Computed values

DFT-HSE06 run on KBe2(BO3)F2 (KBBF) [R32] finished: calculated E_g^dir = 8.14 eV; vs experimental value: optical gap = 9.7 eV (7 K, lowest)
r²SCAN+rVV10 run on NbSeS3 [P1] finished: total magnetic moment per atom = 0.00 Bohr magnetons per atom
DFT-r2SCAN run on ZrNb2 intermetallic [P-3m1] finished: cell volume per atom = 19.5 Å3/atom
DFT-HSE06 run on 2H-molybdenum ditelluride [P63/mmc] finished: calculated bandgap = 1.19 eV; vs experimental value: band gap = 1.0 eV (2H)